Computed values

Q: What does HSEsol give for TlTaS3 (#62)?
A: The lattice parameter a is 9.204 angstrom, the lattice parameter b is 3.477 angstrom and the lattice constant c is 14.190 angstrom.
In the lab, TlTaS3 (Pnma) shows a = 9.228, b = 3.503, c = 14.209 Å (diffraction, on the paper's own axes).

Q: What does BEEF-vdW give for cubic Mg2Sn?
A: The ΔE_f is -0.15 eV atom⁻¹.
As measured, it has a formation enthalpy of -80.5 kJ/mol (CaF2 type (C1), 298 K).

Q: What does optB88-vdW give for HfMo2 (Fd-3m)?
A: The net spin moment is 0.00 μB per atom.

Q: What does HSE06+D3 give for tetragonal KHF2?
A: The atomic volume is 13.2 Å³/atom.
When KHF2 (I4/mcm) is measured, the volume is 13.68 Å³/atom (diffraction).

Task: estimate the PBEsol result for Pd2ZrGa (#225).
Answer: atomic volume 16.2 Å³/atom

Q: What does revPBE+D3 give for Li2TiGeO5 (#129)?
A: The calculated smallest direct gap is 3.89 eV.

Q: What does HSEsol give for chalcostibite CuSbS2?
A: The lattice parameter a is 5.982 angstrom, the lattice parameter b is 3.762 angstrom and the lattice constant c is 14.327 angstrom.
As measured, CuSbS2 (Pnma) has a = 6.016, b = 3.797, c = 14.499 Å (diffraction, on the paper's own axes).

Q: What does HSE06+D3 give for Ti2GaN MAX phase?
A: The G_iso is 143 GPa, the E (polycrystalline average) is 346 GPa, the aggregate Poisson's ratio is 0.211, the single-crystal elastic constant C11 is 387 GPa, the single-crystal elastic constant C12 is 95.6 GPa and the single-crystal elastic constant C13 is 118 GPa.

Q: What does vdW-DF2 give for FeB-type ThSi?
A: The ΔE_f is -0.51 eV atom⁻¹.
When ThSi (Pnma) is measured, the formation enthalpy is -126 kJ/mol (298 K).

Q: What does rVV10 give for orthorhombic CrAs?
A: The spin magnetic moment of Cr is 2.13 μB and the spin magnetic moment of As is 0.01 μB.
In experiments on CrAs (Pnma), the ordered moment is 1.7 μB (MnP type, for Cr).

Task: estimate the r2SCAN0 result for BaMn2As2 (#139).
Answer: lattice parameter a 4.232 angstrom and lattice constant c 13.658 angstrom
As measured, it has a = 4.169, c = 13.473 Å (tetragonal ThCr2Si2-type, single crystal, 293 K, single-crystal x-ray diffraction).

Task: estimate the revPBE+D3 result for 211 MAX phase Cr2AlC.
Answer: single-crystal elastic constant C33 393 GPa, single-crystal elastic constant C44 154 GPa and single-crystal elastic constant C66 154 GPa

Task: estimate the PBE+D3 result for BaMgF4 (Cmc21).
Answer: atomic volume 14.8 Å³/atom
Measurements on it find a volume of 14.47 Å³/atom (150 K, diffraction).

Task: estimate the r2SCAN-L result for Tl3PS4 (Pnma).
Answer: ΔE_f -0.53 eV atom⁻¹

Task: estimate the r2SCAN0 result for Cs2HgSe2 (#55) (geometry: r2SCAN-rVV10).
Answer: calculated electronic band gap 3.73 eV
Measurements on it find an optical gap of 2.9 eV (powder, diffuse reflectance onset).

Q: What does r²SCAN give for GdPd3 (Pm-3m)?
A: The spin magnetic moment of Gd is 7.02 μB.

Q: What does BEEF-vdW give for HoPt2 (Fd-3m)?
A: The atomic volume is 19.1 Å³/atom.
In the lab, it shows a volume of 18.23 Å³/atom (diffraction).

Task: estimate the OFR2 result for L21 Cu2NiSn.
Answer: ΔE_f 0.06 eV atom⁻¹
As measured, Cu2NiSn (alloy, Fm-3m) has a formation enthalpy of -56.39 kJ/mol, or -0.1461 eV/atom (298 K, tin solution drop calorimetry).

Q: What does PBE+D3 give for half-Heusler TiNiSb?
A: The lattice parameter a is 5.873 angstrom.
Measurements on it find a = 5.878 Å (diffraction).

Q: What does vdW-DF-cx give for ZrCl4 (#13)?
A: The ΔE_f is -1.97 eV atom⁻¹.
As measured, ZrCl4 (P2/c) has a formation enthalpy of -230 kcal/mol (298 K).

Task: estimate the HSE06 result for NdScO3 (Pnma).
Answer: lattice parameter a 5.791 angstrom, lattice parameter b 8.008 angstrom and lattice constant c 5.569 angstrom
Measurements on NdScO3 (Pnma) find a = 5.776, b = 8.003, c = 5.576 Å (orthorhombic perovskite, Pnma setting, powder X-ray diffraction, on the paper's own axes).

Task: estimate the vdW-DF3-opt2 result for rutile NiF2 (#136).
Answer: atomic volume 11.1 Å³/atom
Experiment gives NiF2 (P42/mnm) a volume of 11.11 Å³/atom (diffraction).

Q: What does HSE06+D3 give for Ba (#229)?
A: The G_iso is 6.30 GPa, the E (polycrystalline average) is 15.2 GPa, the aggregate Poisson's ratio is 0.210, the single-crystal elastic constant C11 is 12.3 GPa, the single-crystal elastic constant C12 is 7.0 GPa and the single-crystal elastic constant C13 is 7.0 GPa.
Experiment gives it a shear modulus of 4.84 GPa, a Young's modulus of 12.4 GPa (BCC, 298 K), a Poisson's ratio of 0.28 (bcc), a C11 of 12.6 GPa (single crystal) and a C12 of 8 GPa (single crystal).

Task: estimate the G₀W₀@r2SCAN, plus r2SCAN's shift by spin-orbit coupling result for Li2In2SiS6 (#9) (r2SCAN-optimized structure).
Answer: calculated smallest direct gap 3.89 eV
When Li2In2SiS6 (Cc) is measured, the band gap is 3.61 eV (powder).

Task: estimate the r²SCAN result for Th3Si2 (#127).
Answer: ΔE_f -0.68 eV atom⁻¹
In the lab, it shows a formation enthalpy of -279.6 kJ/mol (298 K).

Q: What does r2SCAN0 give for fluorite CdF2 (Fm-3m) (remark: without LO-TO splitting)?
A: The top zone-centre optical mode is 320 1/cm.
As measured, it has a highest zone-centre phonon of 315 cm⁻¹ (300 K, Raman scattering).

Q: What does r²SCAN give for cubic ZrW2O8 (#198)?
A: The bulk modulus B is 100 GPa.
When it is measured, the bulk modulus is 75.5 GPa (alpha, cubic, single crystal, 300 K, pulse-echo ultrasound).

Task: estimate the r2SCAN+D4 result for orthorhombic ZnSb (#61).
Answer: atomic volume 24.1 Å³/atom
Experiment gives it a volume of 24.41 Å³/atom (diffraction).

Task: estimate the PBE0 result for Re2C (P63/mmc).
Answer: lattice parameter a 2.836 angstrom and lattice constant c 9.785 angstrom
As measured, it has a = 2.842, c = 9.858 Å (powder XRD).

Task: estimate the an optimally tuned hybrid with spin-orbit coupling result for Li2ZnGe (#216) (r2SCAN-optimized structure).
Answer: calculated smallest direct gap 0.94 eV

Q: What does AM05 give for defect stannite HgIn2Te4?
A: The single-crystal elastic constant C33 is 32.5 GPa, the single-crystal elastic constant C44 is 16.3 GPa and the single-crystal elastic constant C66 is 23.2 GPa.
In the lab, HgIn2Te4 (I-42m) shows a C33 of 44.7 GPa (defect stannite, single crystal, 77 K, ultrasonic), a C44 of 21.4 GPa (defect stannite, single crystal, 77 K or room temperature, ultrasonic pulse superposition) and a C66 of 24.1 GPa (defect stannite, single crystal, 77 K, ultrasonic).

Task: estimate the r2SCAN+rVV10 result for fergusonite LaNbO4.
Answer: low-frequency dielectric constant 23.1
Experiment gives it a static permittivity of 19.3 (ceramic, microwave frequency).